First-principles data

| Formula | Space group | System | Method | Average volume per atom [Å³/atom] | measured |
|---|---|---|---|---|---|
| Al5 As2 P1 Sb2 | Cm | ε_[001] = -1.2%, uniaxial | PET-MAD-S 1.6 (machine-learned potential) | 25 | - |
| Eu2 Fe15 Li2 | R-3m | - | PBE+U | 14 | - |
| Cu3 Ni1 Pt2 | P-3m1 | +2% equibiaxial strain in (0001) | MACE-MPA-0 (machine-learned potential) | 14 | - |
| Co1 Si1 Ti4 | P4/mcc | - | GGA-PBE | 15 | - |
| Al3GaSb2As2 | Cmm2 | +2.4% biaxial strain in the (001) plane | LDA | 26 | - |
| Ge2 Nb1 Si2 W1 | Cm | +2% equibiaxial strain in (001) | GGA-PBEsol | 15 | - |
| α-SnO | - | - | LDA | 17 | volume = 17.46 Å³/atom (diffraction) |
| Bi1 Sb1 Se3 | R3m | pressure: 8 GPa | r²SCAN | 24 | - |